Crystal  Space group  Theory  V/N [Å3/atom]  experiment
PtZn2Ge  P63/mmc  DFT (r2SCAN)  15.9  -
NpSe₂S  P2₁/m  r2SCAN+rVV10  25.6  -
Pd₃VTe₄  P4̄3m  r2SCAN+rVV10  26.4  -
C₁₁H₁₀BrNO₂  P2₁  r2SCAN+rVV10  9.8  -
ScPdPtGa  F4̄3m  DFT (r2SCAN)  16.0  -
NiRhPt14  Amm2  DFT (r2SCAN)  15.1  -
Na₂Li₂PbO₄  C2/m  DFT (r2SCAN)  12.6  -
BaMgAu4In2  R-3m  DFT (r2SCAN)  23.3  -
KB₃H₈ (potassium octahydrotriborate)  Cmcm  DFT (r2SCAN)  9.7  volume = 10.25 Å³/atom (298 K, diffraction)
CoCrSe₃  Cmc2₁  DFT (r2SCAN)  18.4  -
Sr11In3Ga4  Fm-3m  DFT (r2SCAN)  36.4  -
TaNb₆Pt  Amm2  DFT (r2SCAN)  17.5  -
K₄CuZn₃F₁₂  I4/mmm  r2SCAN+U  13.2  -
RbCuH₂F₈  C2/m  DFT (r2SCAN)  14.0  -
Hf₃Zr₄TiN₈  R3̄m  DFT (r2SCAN)  11.6  -
La5Zn2Si  I4/mcm  DFT (r2SCAN)  28.5  -